When an isolated sheet of Fe2SeTe is calculated with DFT (PBE) (remark: doubtful), the mean density of states in a window of roughly ±0.2 eV centred on E_F is 0.405 states/eV per atom and the spin polarization near the Fermi level is -30.11 %.
We ran r2SCAN+rVV10 on Mo2STe3 [Imm2] (-0.5% biaxial strain in the (010) plane) and found that its a-axis length is 3.426 Å, its b-axis length is 28.36 Å, its unit cell dimension c is 5.908 Å, its density ρ is 7.021 g cm⁻³, its average nearest-neighbor distance is 2.614 Å and its minimum distance from Te to its nearest neighbors is 2.697 Å.
We ran DFT-LDA on NbWS3Te [Pmm2] (+2.4% uniaxial strain along [001]) (remark: doubtful) and found that its mean density of states in a window of roughly ±0.4 eV centred on E_F is 0.440 states/eV per atom.
We ran DFT (PBE) on rhombohedral CoNi2O6Te [R3] and found that its V/N is 10.8 A^3/atom.
We ran r2SCAN meta-GGA on tetragonal Li2MnNa4O4 [P4_2/nmc] and found that its magnetization M is 0.45 μB/atom.
Experiment gives Tl2SnCl6 (Fm-3m) a volume of 27.53 Å³/atom (diffraction). When cubic thallium hexachlorostannate [Fm-3m] is calculated with PET-MAD-S 1.6 (machine-learned potential), the V/N is 28.0 A^3/atom.
When stannite Cu2HgSiTe4 [I-42m] is calculated with r2SCAN meta-GGA, the V/N is 28.0 A^3/atom.
We ran DFT (PBE) on T-lanthanum cuprate [I4/mmm] (ε_biax = +3% in the (001) plane, all other strains zero) and found that its average nearest-neighbor distance is 2.152 Å, its minimum distance from Cu to its nearest neighbors is 1.967 Å and its longest Cu bond length in the first coordination shell is 1.967 Å.
We ran PBE+D3(BJ) on trigonal MoSe4Ta [P-3m1] (+1.5% equibiaxial strain in (0001)) and found that its a-axis length is 3.404 Å, its unit cell dimension c is 25.20 Å, its density ρ is 7.783 g cm⁻³, its average nearest-neighbor distance is 2.573 Å, its minimum distance from Se to its nearest neighbors is 2.553 Å and its longest Se bond length in the first coordination shell is 2.593 Å.
We ran r2SCAN meta-GGA on Ba2H3NO6 [P-62m] and found that its ΔE_f is -1.67 eV atom⁻¹.
When GeZrO4 [P21/m] (-1% uniaxial strain along [010]) is calculated with DFT (PBE), the a-axis length is 5.624 Å, the b-axis length is 3.678 Å, the unit cell dimension c is 7.039 Å, the density ρ is 5.307 g cm⁻³, the average nearest-neighbor distance is 1.858 Å and the minimum distance from Zr to its nearest neighbors is 1.931 Å.
When tetragonal sodium octafluoroprotactinate(V) [I4/mmm] (under uniaxial strain of +2.4% in the [001] direction, other dimensions fixed) is calculated with SevenNet-l3i5 (machine-learned potential), the E(ε) − E(0) is 2.114 meV per atom and the uniaxial stress σ (positive in tension) is 1.986 GPa.
When orthorhombic HfPb3S9Zr2 [Cmmm] is calculated with r2SCAN meta-GGA, the m_e* is 0.33 m_0.
We ran DFT (PBEsol) on tetragonal Ba2O6PbZr [P4/mmm] (at 8 gigapascals) and found that its calculated minimum vertical band gap is 2.217 eV.
In the lab, Si0.5Ge0.5 (diamond-type random alloy, Fd-3m) shows a highest zone-centre phonon of 490 cm⁻¹ (film, 300 K, Raman scattering). When orthorhombic GeSi [Pmma] is calculated with DFT (PBE) (remark: without LO-TO splitting), the maximum zone-center phonon frequency (no LO-TO splitting) is 465 1/cm.
When monoclinic rubidium tungstate [C2/m] (ε_biax = +2.25% in the (001) plane, all other strains zero) is calculated with PET-MAD-S 1.6+D3(BJ) (machine-learned potential), the E(ε) − E(0) is 4.258 meV per atom and the mean biaxial stress (tension positive) is 1.416 GPa.